With LDA, we obtain for Cu3Se2 (space group P-421m) (-1% biaxial strain in the (001) plane) a DOS near E$_F$ (about ±0.2 eV) of 0.818 states/eV per atom.
Calculations on ordered ZnTe$_{0.75}$S$_{0.25}$ (space group P$\bar{4}$3m) (-1.6% (001) biaxial strain) with PET-OMAD-S (machine-learned potential) yield a strain-induced change in total energy of 2.846 meV per atom and a mean biaxial stress (tension positive) of -1.140 GPa.
With PBE+U, we obtain for Gd2IrCo2Ge5 (space group Ima2) a lattice constant a of 5.919 Å, a unit-cell edge length b of 11.80 Å and a unit-cell parameter c of 9.929 Å.
With PBEsol, we obtain for cubic BaTiO$_3$ a lattice constant a of 3.982 Å, a mass density of 6.133 g/cc, an average nearest-neighbor distance ⟨d$_{NN}$⟩ of 2.156 Å, a shortest Ti–neighbor distance in the first coordination shell of 1.991 Å and a d$_{max}$ from Ti to its first coordination shell of 1.991 Å. Experimentally, it has a = 4.006 Å (diffraction) and a density of 6.017 g/cm³ (cubic, above 393 K).